Crystal  Space group  System  Functional  Remark  Result  measured
tetragonal YInSbAsO₈  I4̄m2, tetragonal  -  r²SCAN  -  mass density 5.503 g/cm³; mean nearest-neighbour (NN) spacing 1.854 angstrom; a 6.985 angstrom; c-axis length 6.536 angstrom; ⟨d_NN⟩ (In site, 4-fold coordination) 2.157 angstrom  -
monoclinic Al₂Ga₂S₅Se  C2, monoclinic  -  SevenNet-l3i5 (machine-learned potential)  -  lowest zone-center optical phonon frequency (negative if imaginary) 66.42 1/cm  -
tetragonal MgCoO₂  P4/mmm, tetragonal  -  r²SCAN  not the ground state; doubtful: the run may have ended in a false, metastable or unconverged electronic or spin state  lowest zone-center optical phonon frequency (negative if imaginary) 203.7 1/cm  -
LaCuMnGe2  I-4m2  -  HSE  -  net magnetization 0.9 μ_B/atom  -
C4SiGe5  Cm  -  HSE  -  atomic volume 13 Å3/atom  -
Cs2AgBr  P4/mmm  -  GGA-PBEsol  -  lowest zone-center optical phonon frequency (negative if imaginary) 39.63 1/cm; average ε_∞ 5.112; static refractive index n(0) averaged over directions 2.261  -
tetragonal Ba₂Cu₂ZnO₂Se₂  I4/mmm, tetragonal  -  PBEsol+SOC  doubtful: the gap is so narrow that the bands may be crossed or inverted  calculated smallest direct gap 0.086 eV  band gap = 2.22 eV (powder, diffuse reflectance)
tetragonal LaRhP  I4₁md, tetragonal  -2.4% uniaxial strain along [110], other dimensions held  HSE  -  lowest zone-center optical phonon frequency (negative if imaginary) 89.93 1/cm  -
orthorhombic RhGeO₄  Cmmm, orthorhombic  +2% uniaxial strain along [010], other dimensions held  PBEsol+DMFT  -  maximum long-time d-shell magnetic moment in the paramagnetic phase 0.410 Bohr magnetons; maximum equal-time d-shell moment 1.360 Bohr magnetons; m*/m_band 1.550  -
tetragonal Ti₄AuIn₃  P4/mmm, tetragonal  on the lattice of Zr4AuIn3  optB88-vdW  -  density of states within about 0.2 eV of the Fermi energy 1.105 states/eV per atom  -
orthorhombic AlB₄N₅  Imm2, orthorhombic  at 3 GPa  r²SCAN  without LO-TO splitting  highest phonon wavenumber at q = 0 (without LO–TO splitting) 1171 1/cm  -
BiNbO4  P2/c  -  GW (G0W0@HSE06)  -  calculated band gap 3.6 eV  BiNbO4 (phase not stated): band gap = 2.6 eV
monoclinic Pd₂Te₂IBr₃  Pm, monoclinic  -  HSE06+D3(BJ)  -  calculated band gap 0.4 eV  -
monoclinic WAs₂  C2/m, monoclinic  +2% uniaxial strain along [010]  r²SCAN  -  largest W–ligand distance in the first coordination shell 3.416 angstrom; ⟨ε_⊥⟩ -0.448 %  -
tetragonal Ni₅GeSi  P4/mmm, tetragonal  -  r²SCAN+rVV10  -  density of states within about 0.2 eV of the Fermi energy 0.255 states/eV per atom  -
orthorhombic Cs₂Pd₂PtSe₄  Fmmm, orthorhombic  +0.75% biaxial strain in the (010) plane  GGA-PBEsol  -  ΔE vs. the undeformed cell 0.303 meV per atom; mean in-plane normal stress in the tension-positive convention 0.225 GPa  -
Zn2AsBr  P-4m2  -  PET-OMAD-S (machine-learned potential)  -  formation energy -0.4 eV per atom  -
Sn3SeS5  P3m1  +1.5% biaxial strain in the (0001) plane, other dimensions held  PET-MAD-S 1.6+D3(BJ) (machine-learned potential)  -  ΔE vs. the undeformed cell 5.417 meV per atom; mean in-plane normal stress in the tension-positive convention 2.395 GPa  -
hexagonal NbSi₂  -  -  PET-MAD-S 1.6 (machine-learned potential)  -  formation energy -0.5 eV per atom  formation enthalpy = -32.1 kcal/mol, or -0.464 eV/atom (298 K)
tetragonal BeCu₂SiSe₄  I4̄2m, tetragonal  -  GGA-PBEsol  -  formation energy -0.4 eV per atom  -
RhCu2Sn  C2/m  -  optPBE-vdW  -  atomic volume 15 Å3/atom  -
Si-III  -  -  modified Tersoff (force field)  without LO-TO splitting  highest phonon wavenumber at q = 0 (without LO–TO splitting) 517 1/cm  Si (Fd-3m): highest zone-centre phonon = 521 cm⁻¹ (at room temperature, by Raman spectroscopy)
Ga4Se2Te3S  P1  -  GGA-PBEsol  -  atomic volume 27 Å3/atom  -
rhombohedral Sb₂S₂Se  R3̄m, rhombohedral  at 3 GPa  r²SCAN+D3(BJ)  -  calculated smallest direct gap 0.374 eV  Sb2S2Se (alloy, Pnma): band gap = 1.42 eV (film, optical transmission)
ScGaN2  R-3m  -2% uniaxial strain along [0001]  WC  -  calculated smallest direct gap 2.804 eV  -
tetragonal RuCo₂Al₃  P4/mmm, tetragonal  -  LAK  -  atomic volume 12 Å3/atom  -
Y2NiSi  Amm2  -  r²SCAN  -  formation energy -0.7 eV per atom  -
triclinic Si₂MoWO₁₀  P1̄, triclinic  -  GGA-PBEsol  -  atomic volume 13 Å3/atom  -
tetragonal LaVO₄  I4₁/amd, tetragonal  -  AM05  -  calculated smallest direct gap 3.045 eV  -
Zr8Co3Ni  P422  -  r²SCAN  -  mass density 7.305 g/cm³; mean nearest-neighbour (NN) spacing 2.704 angstrom; a 6.336 angstrom; c-axis length 5.466 angstrom; average bond length from Co to its 10 closest atoms 2.716 angstrom; average bond length from Ni to its 10 closest atoms 2.737 angstrom  -
Sn4CO  P2/m  -  r²SCAN  -  atomic volume 20 Å3/atom  -
monoclinic La₅Ta₂O₁₂  C2/m, monoclinic  -  SevenNet-l3i5 (machine-learned potential)  -  atomic volume 16 Å3/atom  -